First-principles data

Q: What does RPBE//rev-vdW-DF2 give for H transfer from CH$_{3}$OH* to Me-amd* to form HMe-amd* and CH$_{3}$O* on Ru(10$\bar{1}$5) (HMe-amd: N,N'-dimethylacetamidine, Me-amd: N,N'-dimethylacetamidinate) (remark: not checked against measurements)?
A: The reaction energy (each species adsorbed separately) is -0.13 eV.

Q: What does r2SCAN give for MnP-type ZrTe (b < c < a)?
A: The lattice constant a is 7.427 Å, the lattice constant b is 3.815 Å and the lattice constant c is 6.999 Å.
When it is measured, a = 7.391, b = 3.772, c = 6.943 Å (293 K, diffraction, on the paper's own axes).

Task: estimate the r²SCAN on r²SCAN+rVV10 geometries result for a surface Co atom (bonded to 9 Co, and to F and Cl of the adsorbate; 0.2 Å above the adsorbate-free surface's top heavy atom) beside reacted ClF3 (split into Cl (on Co) and 3 × F (on Co)) on bare (0001)-oriented cobalt surface (areal coverage of 1.19 per square nanometer) (remark: other products may be lower).
Answer: Bader charge of Co (ground state) 0.31 e, Bader charge of Co (with the core hole, counting its charge) 0.15 e, local spin moment of Co (ground state) 1.96 μB and local spin moment of Co (with the core hole) 0.61 μB

Task: estimate the PW6B95-D3(BJ)//ωB97X-D3(BJ) result for the reactant complex of the gas-phase reaction Hf(CH3O)(MeCp)2(CH3) + C6H5OH → Hf(OC6H5)(CH3O)(MeCp)(CH3) + MeCpH (singlet; second reactant: a molecular model of a phenolic hydroxyl; surface modeled: an oxidised carbon mask, or a resist; MeCpH: 1-methylcyclopentadiene) (remark: not checked against measurements).
Answer: enthalpy at 298 K relative to the separated reactants -40.8 kJ/mol

Task: estimate the ωB97X-D3(BJ) result for the transition state for gas-phase ligand exchange between SiH$_{2}$I$_{2}$ and Al(CH$_{3}$)$_{3}$ to give SiH$_{2}$ICH$_{3}$ and Al(CH$_{3}$)$_{2}$I (along the singlet reaction coordinate).
Answer: Si-I distance (breaking bond) 2.65 Å, Si-I Mayer bond order (breaking bond) 0.73, Al-C distance (breaking bond) 2.13 Å, Al-C Mayer bond order (breaking bond) 0.53, Si-C distance (forming bond) 2.15 Å and Si-C Mayer bond order (forming bond) 0.67

Task: estimate the binary-encounter-Bethe (BEB) theory on Hartree-Fock orbitals with an ωB97M-V threshold result for gaseous ReOCl3 (name: trichlorooxorhenium) (remark: not checked against measurements; Hartree-Fock's electronic state may differ from DFT's).
Answer: peak total electron-impact ionization cross section 13.9 Å² and electron energy at the peak of the ionization cross section 78 eV

Q: What does HSE06 on r²SCAN geometries give for a Zn atom (bonded to 4 O; 3.70 Å from the defect) at interstitial H (charge +1; as a hydroxyl; nearest metals Zn at 2.5 Å, Zn at 2.6 Å, Zn at 2.6 Å, Zn at 2.7 Å and Zn at 2.7 Å) in amorphous In-Zn-O with In:Zn = 1:1 (remark: such values missed their lab check; a learned potential made the glass; the structure isn't a minimum in HSE06; includes a lasting rearrangement of the glass)?
A: The quadrupole coupling C_Q of ⁶⁷Zn is -33.4 MHz.

Task: estimate the ωB97M-V//ωB97X-D3(BJ) result for the gas-phase dissociative ionization e⁻ + TiEt → Ti + C2H5⁺ + 2 e⁻ (remark: not checked against measurements; a ground state's spin is unsure).
Answer: thermochemical threshold energy at 0 K 9.81 eV

Task: estimate the r²SCAN+rVV10//rev-vdW-DF2 result for BH$_{2}$F adsorbed on the W (110) facet (remark: the same calculation in rev-vdW-DF2 missed its lab check).
Answer: adsorption energy (negative if bound) -2.53 eV and formation energy (against BH3(g), HF(g) and H2(g)) -3.96 eV

Task: estimate the HSE06 on r²SCAN+rVV10 geometries result for P42/nmc tetragonal HfO$_{2}$, Ba on 3.12% of cation sites, compensating O vacancies on 1.56% of O sites (polar-phase (111) in-plane lattice, ε$_{∥}$ = +3%, this phase in its lowest-energy epitaxial orientation, single quasirandom Hf$_{31}$BaO$_{63}$ supercell) (remark: not checked against measurements; the tetragonal cell is distorted, and is tetragonal only on average).
Answer: highest filled level relative to the polar Pca21 film's (aligned at the anions) 0.00 eV and lowest empty level relative to the polar Pca21 film's (aligned at the anions) 0.18 eV

Q: What does transition-state theory on PBEsol with r²SCAN+rVV10's prefactor give for a single Ru adatom on Cu(100) with Ir in a quarter of its top layer (remark: not checked against measurements; the adatom is metastable, as it's lower once it enters or rearranges the surface; the added element's arrangement is assumed)?
A: The rate per path of hopping in the easiest direction (25 °C) is 5.4e-07 s⁻¹, the rate per path of hopping in the easiest direction (100 °C) is 0.0034 s⁻¹, the rate per path of hopping in the easiest direction (250 °C) is 71 s⁻¹ and the rate per path of hopping in the easiest direction (400 °C) is 18000 s⁻¹.

Task: estimate the r²SCAN on r²SCAN+rVV10 geometries result for a Cl atom (in Cl3Si; bonded to Si, and to Ni of the surface) of reacted SiCl4 (split into Cl3Si (on Ni and Si) and Cl (on Si)) on bare NiSi(010), in the setting Pnma, whose b is the shortest axis (coverage 0.89 per nm²) (remark: the thin slab distorts; the surface is metastable, as it has a lower form; other products may be lower).
Answer: Bader charge of Cl (ground state) -0.73 e, Bader charge of Cl (with the core hole, counting its charge) -0.09 e and adsorbate's gain of Bader electrons with the core hole (which overstates the charge transfer) 0.52